Calculations on a freestanding sheet of rhombohedral lanthanum iodide [R-3] (layer count 2) with HSE06@PBE yield a computed smallest direct gap of 5.021 eV.
Calculations on r-boron nitride with HSE yield a computed smallest direct gap of 6.107 eV. Experimentally, BN (hexagonal (layered), P63/mmc) has a smallest direct gap of 6.42 eV (film, 300 K, photocurrent excitation spectroscopy).
Calculations on rhombohedral zinc indium aluminum oxide (ZnInAlO4) [R3m] with r2SCAN+D3(BJ) yield a computed smallest direct gap of 2.450 eV.
Calculations on a freestanding sheet of orthorhombic germanium monosulfide [Pnma] (layer count 2) with HSE06@PBE yield a computed smallest direct gap of 2.114 eV. Experimentally, bulk GeS (Pnma) has a smallest direct gap of 1.7 eV (single crystal, 20 K, photoreflectance).
Calculations on the (100) surface plane of tetragonal lithium tetraselenophosphate [I-42m] (14.9 Å thick film) with HSE yield a computed smallest direct gap of 2.320 eV.
With HSE06@PBE, we obtain for the (100) surface plane of orthorhombic indium gallium aluminum antimonide (InGaAlSb3) [Imm2] (8.9 Å thick film) a computed smallest direct gap of 1.164 eV.
Calculations on the (110) surface of CuBS2 [I-42d] (5.3 Å film) with GGA-PBE yield a computed smallest direct gap of 1.192 eV. Experiment gives CuBS2 (I-42d) an optical gap of 3.61 eV (at an unstated temperature, by diffuse reflectance, on a powder).
Calculations on the (010) surface plane of orthorhombic magnesium zinc oxide (Mg5ZnO6) [Cmmm] (12.7 Å thick film) with GGA-PBEsol yield a computed smallest direct gap of 3.433 eV.
With GGA-PBE, we obtain for the (100) surface plane of tetragonal tungsten ruthenium oxide (WRuO4) [P-42_1m] (7.1 Å thick film) (remark: doubtful: the gap is so narrow that the bands may be crossed or inverted) a computed smallest direct gap of 0.292 eV.
Calculations on the (0001) surface plane of rhombohedral indium gallium oxide (InGaO3) [R-3] (9.5 Å thick film) with WC yield a computed smallest direct gap of 1.722 eV. Experiment gives bulk InGaO3 (β-Ga2O3 type, C2/m) a band gap of 3.3 eV (approximate).
With PBE+D3, we obtain for orthorhombic magnesium silicon nitride [Pna2_1] a computed smallest direct gap of 4.620 eV. Measurements on MgSiN2 (Pna21) find a smallest direct gap of 6.35 eV (film, optical transmittance).
Calculations on the (10-10) surface plane of α-sodium disulfide (11.0 Å thick film) with GGA-PBE (remark: doubtful: the gap is so narrow that the bands may be crossed or inverted) yield a computed smallest direct gap of 0.907 eV.
With HSEsol, we obtain for a freestanding sheet of rhombohedral tin telluride [R-3m] (number of layers: 1) a computed smallest direct gap of 1.146 eV. Measurements on SnTe (ferroelectric distorted rock salt, 1 unit cell thick, Fm-3m) find a band gap of 1.5 eV (few layers, film, 0.63 nm, (001) face, 4.7 K, scanning tunneling spectroscopy).
Calculations on the (110) surface plane of tetragonal magnesium cadmium oxide (Mg2CdO3) [I4/mmm] (4.4 Å thick film) with GGA-PBE yield a computed smallest direct gap of 2.196 eV.
With GGA-PBEsol, we obtain for the (10-10) surface of wurtzite GaSb [P63mc] (3.7 Å film) a computed smallest direct gap of 1.575 eV. Experiment gives GaSb (P63mc) a band gap of 0.84 eV (nanostructure, monochromated valence EELS onset).
With r2SCAN+rVV10, we obtain for SiSSe [P3m1] a computed smallest direct gap of 1.770 eV.
Calculations on hexagonal Mg2Cl3Br [P-6m2] with revTPSS yield a computed smallest direct gap of 3.319 eV.
Calculations on a freestanding sheet of trigonal WSeTe [P-3m1] (layer count 2) with HSE06@PBE yield a computed smallest direct gap of 1.975 eV.
Calculations on tetragonal HZO [I4_1/a] with r²SCAN yield a computed smallest direct gap of 4.904 eV.
Calculations on the (10-10) surface plane of trigonal barium calcium fluoride (BaCa2F6) [P-3m1] (3.5 Å thick film) with HSE06@PBE yield a computed smallest direct gap of 7.934 eV.
With GGA-PBE, we obtain for the (11-20) surface plane of trigonal CaTiO2Te [P3m1] (7.3 Å thick film) a computed smallest direct gap of 1.002 eV.
Calculations on the (010) surface plane of orthorhombic SnGeN2 [Ima2] (11.7 Å thick film) with PBE0@PBE yield a computed smallest direct gap of 2.347 eV.
With PBEsol+D3(BJ), we obtain for GaAlInP3 [P3m1] a computed smallest direct gap of 1.055 eV.
Calculations on monoclinic hafnium titanate [P2_1/m] with LAK yield a computed smallest direct gap of 4.045 eV.